DFT results

[GGA-PBEsol] CsBrCl2 (P6_3/mmc, No. 194), under biaxial strain of +3% in the (0001) plane: volume = 50.3 Å³/atom
[GGA-PBEsol] Ta2Ti5 (C2/m): volume = 16.7 Å³/atom
[MS2] LuRuZn4 (F-43m, No. 216): volume = 14.6 Å³/atom
[GGA-PBEsol] HfTa4Fe (C2/m, No. 12): volume = 16.9 Å³/atom
[GGA-PBEsol] V3Cr3Ge2 (R32, No. 155): volume = 12.2 Å³/atom
[r²SCAN] Mn2FePtNi2 (P4mm, No. 99): volume = 12.9 Å³/atom
[GGA-PBEsol] HfCuGa (P-62m, No. 189): volume = 15.5 Å³/atom
[GGA-PBEsol] In2Al5P6As (R3m, No. 160), under biaxial strain of +0.75% in the (11-20) plane: volume = 22.4 Å³/atom
[PET-OMat-S (machine-learned potential)] Y2HfZrRh12 (I4/mmm, No. 139): volume = 15.9 Å³/atom
[SevenNet-0 (machine-learned potential)] Ta6PdPt (Pm-3, No. 200), uniaxial strain ε = +1.6% along [111]: volume = 17.6 Å³/atom
[MACE-MPA-0 (machine-learned potential)] Y4PdNi2Zn (R-3m, No. 166): volume = 21.0 Å³/atom
[PET-OMat-S (machine-learned potential)] ThSi2-type YSi2 (I4_1/amd, No. 141): volume = 19.3 Å³/atom; vs observed: YSi2 (P6/mmm): volume 17.53 Å³/atom (diffraction)